Simulation summary

zinc-blende GaAs [F-43m] by SevenNet-l3i5 (machine-learned potential) => volume 23.8 Å³/atom [expt.: volume = 22.59 Å³/atom (diffraction)]